DFT results

compound & symmetry & case & theory & remark & result & experimental value \\
\hline
tetragonal scheelite VBiO4 & I4_1/a & - & DD-r2SCANH & - & calculated direct gap E_g,dir 3.752 eV & - \\
NaCsSe & P-6m2 & cell parameters taken from CsNaS & HSE06 & - & calculated direct gap E_g,dir 2.802 eV & - \\
ordered Ge0.5Si2.5N4 & F-43m & pressurized to 4 GPa & GW (G₀W₀@r2SCAN) & - & calculated direct gap E_g,dir 5.226 eV & - \\
LuBaO6Br & P312 & - & WC & - & calculated direct gap E_g,dir 0.708 eV & - \\
CGe2Si5 & I-42m & +0.75% shear deformation between [110] and [001] & HSE06 & - & calculated direct gap E_g,dir 0.849 eV; energy difference ΔE with respect to the unstrained lattice 0.303 meV per atom; shearing stress (τ) 0.734 GPa & - \\
Ga5N2As3 & I-4m2 & - & HSE06 & - & calculated direct gap E_g,dir 0.844 eV & - \\
CdZn2Te3 & P31m & - & HSE06 & - & calculated direct gap E_g,dir 1.857 eV & - \\
orthorhombic GeS & Pnma & +1.5% shear deformation between [010] and [100] & DD-RSH-CAM & - & calculated direct gap E_g,dir 1.780 eV & unstrained GeS (Pnma): smallest direct gap = 1.59 eV (single crystal, 295 K, photoreflectance) \\
Cs4TlI4Cl & I4 & +0.8% uniaxial strain along [100] & DD-RSH-CAM & - & calculated direct gap E_g,dir 6.177 eV & - \\
Sn2Pb3MgTe6 & C2/m & pressurized to 2 GPa & HISS & - & calculated direct gap E_g,dir 0.921 eV & - \\
zincblende MgTe & - & ε = +2.4% along [001], all other strain components zero & DSH & - & calculated direct gap E_g,dir 3.567 eV & unstrained MgTe (F-43m): band gap = 3.5 eV (quoted in the Experimental column of Table 1) \\
ZrCa6O8 & Fm-3m & - & TASK & - & calculated direct gap E_g,dir 5.643 eV & - \\
Na2CuBi & Cmcm & - & r2SCAN50+SOC & - & calculated direct gap E_g,dir 2.653 eV & - \\
hexagonal La2O3 & P-3m1 & +3% uniaxial strain along [11-20], other dimensions held & optB88-vdW & - & calculated direct gap E_g,dir 3.970 eV & La2O3 (C-form, Ia-3): optical gap = 5.6 eV (film, onset of strong absorption, UV absorption edge) \\
ordered In0.25Ga0.75Sb0.25As0.75 & Amm2 & pressurized to 0.5 GPa & HSE06 & - & calculated direct gap E_g,dir 0.716 eV & - \\
beta-Mg2Si & - & -1% axial strain in the [111] direction & PBEsol & doubtful: the gap is so narrow that the bands may be crossed or inverted & calculated direct gap E_g,dir 1.866 eV & unstrained Mg2Si (Fm-3m): smallest direct gap = 2.17 eV (roughly, at 77 K, by reflectivity) \\
RbIrSe2 & R3m & on the lattice of KIrSe2 & PBEsol & - & calculated direct gap E_g,dir 1.084 eV & - \\
half-Heusler IrHfSb & F-43m & - & PBEsol & doubtful: two programs disagree under PBEsol & calculated direct gap E_g,dir 0.964 eV & - \\
GaScF6 & Fm-3m & cell parameters taken from ScAlF6 & HSE06 & - & calculated direct gap E_g,dir 9.697 eV & - \\
HfBa2Se4 & I4/mmm & - & WC & - & calculated direct gap E_g,dir 0.534 eV & - \\
Mg3BN3 & P4/mmm & - & PBE0 & - & calculated direct gap E_g,dir 2.204 eV & - \\
PbCs2I2At2 & I4/mmm & pressurized to 1.5 GPa & PBEsol & - & calculated direct gap E_g,dir 1.463 eV & - \\
BiInRb2I6 & R-3 & - & optB88-vdW & - & calculated direct gap E_g,dir 1.103 eV & - \\
LiClF2 & P6_3/mmc & - & PBEsol & - & calculated direct gap E_g,dir 1.520 eV & - \\
Li3BrICl & Cc & under biaxial strain of -1.5% in the (100) plane & GW (G₀W₀@r2SCAN) & - & calculated direct gap E_g,dir 6.994 eV & - \\
ScY2AlN4 & P2/m & - & HSE06 & - & calculated direct gap E_g,dir 1.286 eV & - \\
ordered GeS0.25Se0.25Te0.5 & R3m & pressurized to 1.5 GPa & r2SCAN & - & calculated direct gap E_g,dir 0.668 eV & - \\
LaCaNaF6 & P3 & under biaxial strain of -2% in the (0001) plane & r2SCAN+SOC & - & calculated direct gap E_g,dir 7.486 eV & - \\
Ag2SrO2 & I4_1/amd & - & HSE06 & - & calculated direct gap E_g,dir 2.725 eV & - \\
columbite-type SnO2 & - & +5.4% shear deformation between [010] and [100] & r2SCAN & - & calculated direct gap E_g,dir 2.073 eV & SnO2 (Pbcn): band gap = 3.74 eV (film, optical transmission) \\
LuSr2PO6 & Fm-3m & C2/m before relaxation & HSE06 & - & calculated direct gap E_g,dir 6.669 eV; energy difference ΔE with respect to the Fm-3m phase 0.00 meV per atom & - \\
ordered InTe0.25Se0.5S0.25 & Cm & - & LDA & - & calculated direct gap E_g,dir 0.260 eV & - \\